Calculations on SnGe2Te3 (space group P4/mmm) with GGA-PBEsol yield a formation energy from the elements of -0.13 eV atom⁻¹. Calculations on B2 ScRu with SCAN yield an atomic volume of 16.2 Å3/atom. When ScRu (Pm-3m) is measured, the volume is 16.43 Å³/atom (diffraction). With GGA-PBEsol, we obtain for a sheet of LuNbSe4 (+1.5% uniaxial strain in its plane, at right angles to a shortest lattice vector, other dimensions held) a work function φ of 5.71 eV. With GGA-PBEsol, we obtain for tetrataenite (NiFe) a magnetic moment of 1.63 μB/atom. Measurements on Fe0.5Ni0.5 (alloy, Fm-3m) find a saturation moment per atom of 1.65 μB (magnetisation). With PBE+D3(BJ), we obtain for W3MoS2Se6 (space group Pm) (+3% uniaxial strain parallel to [010]) a lattice parameter a of 5.587 angstrom, a b lattice parameter of 3.346 angstrom, a c-axis length of 12.60 angstrom, a ρ of 8.359 g/cc, an average nearest-neighbor distance of 2.466 angstrom and a minimum first-shell coordination distance d_min of W of 2.389 angstrom. With PET-OMat-S (machine-learned potential), we obtain for Y2Sc4GaN7 (space group R3m) (remark: without LO-TO splitting) a top zone-centre optical mode of 623 cm-1. With GGA-PBE, we obtain for NbMoCo6 (space group P-6m2) (pressurized to 2.5 GPa) a DOS near E_F (about ±0.2 eV) of 0.953 states/eV per atom. Calculations on ordered Ga0.25Al0.75As (space group Cm) with GLLB-SC yield a calculated lowest direct bandgap of 1.843 eV. Measurements on Ga0.25Al0.75As (alloy, F-43m) find a smallest direct gap of 2.42 eV (300 K, Schottky barrier photoresponse). With GGA-PBEsol, we obtain for Ga (space group Cmce) a c-axis length of 4.476 angstrom. Experimentally, it has a = 4.521, b = 7.662, c = 4.527 Å (293 K, on the paper's own axes). Calculations on rock-salt InN (space group Fm-3m) with LDA yield a bulk elastic modulus of 189 GPa. Measurements on it find a bulk modulus of 163 GPa (rock-salt, high-pressure phase, zero-pressure value, energy-dispersive XRD). Calculations on NaNO2 (space group Imm2) (+2% uniaxial strain parallel to [010]) with PBE+D3 yield an effective mass of electrons of 3.08 m_0. Calculations on ordered Ta0.25Nb0.75P (space group C2) (+1.5% uniaxial strain parallel to [100]) with GGA-PBEsol yield an elastic strain energy of 4.209 meV per atom and a uniaxial stress (+ tensile, − compressive) of 5.924 GPa. With GGA-PBEsol, we obtain for Cr4MnFeB4 (space group P4/m) a ρ of 6.995 g/cc, an average nearest-neighbor distance of 2.024 angstrom, a lattice parameter a of 5.457 angstrom, a c-axis length of 2.886 angstrom and an average nearest-neighbor distance at the 6-coordinate Cr site of 2.167 angstrom. Calculations on an isolated sheet of MgC12 (constrained to the CdC12 lattice) with GGA-PBE (remark: doubtful) yield a work function φ of 3.88 eV. Calculations on defect chalcopyrite CdAl2Te4 (+1% uniaxial strain parallel to [100]) with GGA-PBE yield a c-axis length of 11.89 angstrom, a ρ of 4.749 g/cc, an average nearest-neighbor distance of 2.692 angstrom, a minimum first-shell coordination distance d_min of Cd of 2.878 angstrom, a distance from cadmium to the furthest atom in its first coordination sphere of 2.878 angstrom and an average transverse strain of -0.293 %. In experiments on unstrained CdAl2Te4 (defect chalcopyrite, I-4), a = 6.011, c = 12.21 Å (298 K, structure uncertain) and the density is 5.1 g/cm³ (structure assignment uncertain). Calculations on ZnSiS3 (space group R3c) with MACE-MPA-0 (machine-learned potential) yield a bulk elastic modulus of 57 GPa. With GGA-PBE, we obtain for CdIn2Se2Te2 (space group Fmm2) an energy per atom referenced to the C2 atomic arrangement of 8.123 meV per atom. With LDA, we obtain for cubic ZnS an atomic volume of 18.5 Å3/atom. Experimentally, it has a volume of 20.51 Å³/atom (diffraction). With HSE06@PBE, we obtain for In2GaAlN4 (space group Pc) a calculated bandgap of 1.99 eV. Calculations on Sc2YGa2N5 (space group R3m) with PET-OMat-S (machine-learned potential) yield an atomic volume of 11.4 Å3/atom. With GFN1-xTB (tight binding), we obtain for ordered Ge0.125Si0.875 (space group P-43m) a lowest optical phonon frequency at Γ (imaginary shown as negative) of 99.13 cm-1. With r²SCAN, we obtain for BaCrSb2 (space group I4/mmm) (remark: doubtful: it includes the strain energy of another functional's geometry) a formation energy from the elements of -0.62 eV atom⁻¹. With PBE+D3(BJ), we obtain for GaP (+3% shear, axes [110] and [001]) a hole eff. mass (directional harmonic avg.) of 0.222 m_0, an elastic strain energy of 3.715 meV per atom and a shear stress component of 1.915 GPa. In experiments on unstrained GaP (F-43m), the hole mass is 0.67 m_e (300 K). With GFN1-xTB (tight binding), we obtain for Ge9Si (space group R3m) (-1% uniaxial strain along [11-20]) a calculated bandgap of 0.00 eV.